Compound; Space group; Case; Theory; Result; experimental value
W2SSe3; P21/m, No. 11; -; PBE+D3(BJ); mean spacing of the layers 6.341 Å; -
Be2Co4GaGe(11-20) surface; R-3m, No. 166; 7.7 Å thin film; PBEsol; work function 5.0 eV; -
sodium thiophosphate(001) surface; I-43m, No. 217; 10.4 Å thin film; PBE+D3; ionization potential 5.8 eV; -
magnesium tin nitride(11-20) surface; R3m, No. 160; 3.4 Å thin film; HSE06; calculated band gap 2.2 eV; bulk MgSnN2 (alloy, Fm-3m): band gap 2.3 eV